{"compound": "Ga2BN2P", "space_group": "Imm2", "system": "ε_[001] = +2%, uniaxial", "method": "LDA", "calculated smallest direct gap [eV]": 1.237}
{"compound": "Cu3Au-type TiPt3", "system": "uniaxially strained by +2% along [111], zero transverse strain", "method": "LAK", "density of states within about 0.2 eV of the Fermi level [states/eV per atom]": 0.352, "mean Fermi velocity [10⁵ m/s]": 2.688, "energy relative to the unstrained cell [meV/atom]": 7.176, "uniaxial stress, positive in tension [GPa]": 7.127}
{"compound": "TaTiWMo", "space_group": "F-43m", "method": "PBEsol", "remark": "without LO-TO splitting", "top optical phonon [cm-1]": 267}
{"compound": "NiRu2", "space_group": "P-3m1", "system": "keeping the NiCu2 lattice", "method": "PBEsol", "density of states within about 0.2 eV of the Fermi level [states/eV per atom]": 1.229, "mean Fermi velocity [10⁵ m/s]": 4.024, "Drude plasma energy (mean over directions) [eV]": 8.541, "Drude plasma energy (in the basal plane) [eV]": 9.137, "Drude plasma energy (along c) [eV]": 7.203, "resistivity times mean free path, ρλ (mean over directions) [10⁻¹⁶ Ω m²]": 3.822}
{"compound": "A15 Mo3Ge", "method": "r2SCAN", "density of states within about 0.4 eV of the Fermi level [states/eV per atom]": 0.475, "shear modulus (Hill average) [GPa]": 127.8, "Young's modulus (Hill average) [GPa]": 328.1, "elastic constant C11 [GPa]": 462.7, "elastic constant C12 [GPa]": 148.3, "elastic constant C44 [GPa]": 111.2}
{"compound": "Y2PdAg", "space_group": "Fm-3m", "method": "optB86b-vdW", "calculated band gap [eV]": 0.00}
{"compound": "InGa2P2As", "space_group": "Cm", "method": "HSE06", "calculated band gap [eV]": 1.71}
{"compound": "ordered Cd0.5Mg0.5S0.5Se0.5", "space_group": "Cm", "method": "PET-OMat-S (machine-learned potential)", "volume [Å³/atom]": 26.4}
{"compound": "ordered Cs0.5Rb0.5CaSb", "space_group": "P4mm", "method": "PET-MAD-S 1.6 (machine-learned potential)", "lowest optical phonon at the zone centre (negative if imaginary) [cm⁻¹]": 49.02, "mean lattice thermal conductivity at 300 K [W/(m K)]": 1.585, "lattice thermal conductivity across the c axis at 300 K [W/(m K)]": 1.916, "lattice thermal conductivity along the c axis at 300 K [W/(m K)]": 0.924, "mean lattice thermal conductivity at 300 K with a single isotope of each element [W/(m K)]": 1.606}
{"compound": "BaHgSbH", "space_group": "P4/nmm", "method": "PET-MAD-S 1.6 (machine-learned potential)", "bulk modulus [GPa]": 33}
{"compound": "CaC2-type BaO2", "measured": "volume = 16.52 Å³/atom (diffraction)", "method": "MACE-MPA-0 (machine-learned potential)", "volume [Å³/atom]": 17.4}
{"compound": "ordered Mg4.5Cd0.5In", "space_group": "P-3m1", "method": "HISS", "density of states within about 0.4 eV of the Fermi level [states/eV per atom]": 0.358}
{"compound": "Rb4HCl2Br", "space_group": "P2/m", "system": "uniaxially strained by +1% along [100], zero transverse strain", "method": "PET-OMAD-S (machine-learned potential)", "lowest optical phonon at the zone centre (negative if imaginary) [cm⁻¹]": 34.88}
{"compound": "CaMgTl2Cl6", "space_group": "R-3", "method": "DSH", "calculated band gap [eV]": 6.52}
{"compound": "ordered CuS0.25Se0.25Te0.5", "space_group": "P3m1", "method": "MACE-MPA-0 (machine-learned potential)", "bulk modulus [GPa]": 55}
{"compound": "TaRh2Zn", "space_group": "I4/mmm", "method": "r2SCAN", "lattice constant a [Å]": 4.098, "lattice constant c [Å]": 6.911, "density [g/cm³]": 12.94, "mean distance to the nearest neighbour [Å]": 2.680}
{"compound": "Al6P2As3Sb", "space_group": "P3m1", "method": "r2SCAN", "energy of formation [eV/atom]": -0.56}
{"compound": "SnPtS3Se", "space_group": "Pm", "method": "HSE06+D3(BJ)", "volume [Å³/atom]": 20.3}
{"compound": "CuAuSn", "space_group": "P4_2/mmc", "method": "PBEsol", "density of states within about 0.4 eV of the Fermi level [states/eV per atom]": 0.382, "highest zone-centre vibration of the computed cell [cm⁻¹]": 208.2}
{"compound": "Ni2AuIn", "space_group": "P4/mmm", "method": "AM05", "energy of formation [eV/atom]": -0.06}
{"compound": "Ca2Ga2S5", "space_group": "P-3m1", "method": "PET-OMAD-S+D3(BJ) (machine-learned potential)", "shear modulus (Hill average) [GPa]": 24.09, "Young's modulus (Hill average) [GPa]": 62.12, "elastic constant C11 [GPa]": 91.20, "elastic constant C12 [GPa]": 37.82, "elastic constant C13 [GPa]": 28.86, "elastic constant C33 [GPa]": 73.41}
{"compound": "CrF6", "space_group": "R-3", "system": "at 1 GPa", "method": "r²SCAN+rVV10", "remark": "without LO-TO splitting", "top optical phonon [cm-1]": 724}
{"compound": "Sr2PdAl2Ga", "space_group": "P-6m2", "method": "PET-OMat-S (machine-learned potential)", "shear modulus (Hill average) [GPa]": 21.94, "Young's modulus (Hill average) [GPa]": 56.40, "elastic constant C11 [GPa]": 88.92, "elastic constant C12 [GPa]": 43.72, "elastic constant C13 [GPa]": 27.73, "elastic constant C33 [GPa]": 47.01}
{"compound": "TiP2O6F2", "space_group": "P-3m1", "system": "-0.75% biaxial strain in the (0001) plane", "method": "optB88-vdW", "remark": "doubtful: it relaxed to a cell whose proportions differ from the given one's by over 8%", "volume [Å³/atom]": 12.2}